First-principles data

We ran HISS on orthorhombic Ba-Pt-Au compound BaPtAu$_{4}$ (Cmmm) (pressurized to 4 GPa) (remark: without LO-TO splitting) and found that its ω$_{max}$(Γ) is 183 cm⁻¹. When InAu2Bi (Pm) is calculated with HSE06 (remark: doubtful: it relaxed to a cell whose proportions differ from the given one's by over 8%; without LO-TO splitting), the ω$_{max}$(Γ) is 118 cm⁻¹. When monoclinic SnCd$_{2}$Te$_{2}$Se$_{2}$ (P2) (pressurized to 6 GPa) is calculated with PBEsol (remark: without LO-TO splitting), the ω$_{max}$(Γ) is 220 cm⁻¹. When wurtzite gallium nitride (+3% equibiaxial strain in (10$\bar{1}$0), other strain components zero) is calculated with WC (remark: without LO-TO splitting), the ω$_{max}$(Γ) is 617 cm⁻¹. Measurements on unstrained GaN (P63mc) find a highest zone-centre phonon of 692 cm⁻¹ (300 K, inelastic x-ray scattering). We ran HSE06 on tetragonal scandium copper manganese germanide (ScCuMnGe$_{2}$) (I$\bar{4}$m2) (keeping the YCuMnGe$_{2}$ lattice) (remark: doubtful; without LO-TO splitting) and found that its ω$_{max}$(Γ) is 273 cm⁻¹. When monoclinic ScBrI$_{2}$ (C2/m) (pressurized to 6 GPa) is calculated with rVV10 (remark: without LO-TO splitting), the ω$_{max}$(Γ) is 282 cm⁻¹. We ran Stillinger-Weber (force field) on trigonal HgCd$_{2}$SeTe$_{2}$ (P3m1) (remark: without LO-TO splitting) and found that its ω$_{max}$(Γ) is 236 cm⁻¹. We ran vdW-DF3-opt1 on alpha-iron disilicide (under uniaxial strain of -1% in the [001] direction) (remark: without LO-TO splitting) and found that its ω$_{max}$(Γ) is 565 cm⁻¹. We ran HSE06 on B8 barium oxide (under uniaxial strain of +2.4% in the [1$\bar{1}$00] direction, other dimensions fixed) (remark: without LO-TO splitting) and found that its ω$_{max}$(Γ) is 427 cm⁻¹. In experiments on unstrained BaO (Fm-3m), the highest zone-centre phonon is 146 cm⁻¹ (infrared TO mode). We ran r²SCAN on BaIn2O2 (I41/amd) (on the lattice of BaAu2O2) (remark: without LO-TO splitting) and found that its ω$_{max}$(Γ) is 459 cm⁻¹. We ran r²SCAN on tetragonal Ca-Mn-Sn compound CaMnSn (P4/nmm) (keeping the CaRhSn lattice) (remark: without LO-TO splitting) and found that its ω$_{max}$(Γ) is 221 cm⁻¹. When tetragonal barium silver nitride (BaAgN$_{2}$) (P4/mmm) is calculated with WC (remark: without LO-TO splitting), the ω$_{max}$(Γ) is 525 cm⁻¹. When trigonal Sc$_{2}$CF$_{2}$ (P$\bar{3}$m1) is calculated with r²SCAN (remark: without LO-TO splitting), the ω$_{max}$(Γ) is 666 cm⁻¹. When rhombohedral scandium indium hafnium selenide (Sc$_{3}$In$_{3}$HfSe$_{8}$) (R$\bar{3}$m) is calculated with r²SCAN (remark: without LO-TO splitting), the ω$_{max}$(Γ) is 267 cm⁻¹. We ran r²SCAN on Rb2CaF4 (I4/mmm) (remark: without LO-TO splitting) and found that its ω$_{max}$(Γ) is 441 cm⁻¹. We ran r2SCAN+rVV10 on monoclinic chromium iron iodide (CrFe$_{2}$I$_{6}$) (C2/m) (remark: without LO-TO splitting) and found that its ω$_{max}$(Γ) is 244 cm⁻¹. We ran PBEsol on AcBr2I (Cmcm) (+2% uniaxial strain along [010]) (remark: without LO-TO splitting) and found that its ω$_{max}$(Γ) is 145 cm⁻¹. We ran PET-OMat-S (machine-learned potential) on YAu2Al (Fm-3m) (on the lattice of YAu2In) (remark: without LO-TO splitting) and found that its ω$_{max}$(Γ) is 153 cm⁻¹. We ran SevenNet-0 (machine-learned potential) on K2TlCl3 (Immm) (+1% biaxial strain in the (100) plane) (remark: without LO-TO splitting) and found that its ω$_{max}$(Γ) is 130 cm⁻¹. We ran r²SCAN on orthorhombic Mg-Rh-Pt-Au compound MgRhPtAu (Pmmm) (remark: without LO-TO splitting) and found that its ω$_{max}$(Γ) is 266 cm⁻¹. When hexagonal NaBC (P6$_{3}$/mmc) (+1.5% (0001) biaxial strain) is calculated with PBEsol (remark: without LO-TO splitting), the ω$_{max}$(Γ) is 1002 cm⁻¹. We ran SevenNet-0 (machine-learned potential) on Zn5S2SeTe2 (Cm) (+2% biaxial strain in the (001) plane) (remark: without LO-TO splitting) and found that its ω$_{max}$(Γ) is 252 cm⁻¹. When orthorhombic Ag-Pt-Au compound Ag$_{10}$PtAu (Fmmm) (+1.5% (100) biaxial strain) is calculated with PBEsol (remark: without LO-TO splitting), the ω$_{max}$(Γ) is 181 cm⁻¹. We ran r²SCAN on hexagonal titanium zinc indium nitride (Ti$_{4}$ZnInN$_{2}$) (P$\bar{6}$m2) (under uniaxial strain of -1% in the [1$\bar{1}$00] direction) (remark: without LO-TO splitting) and found that its ω$_{max}$(Γ) is 604 cm⁻¹.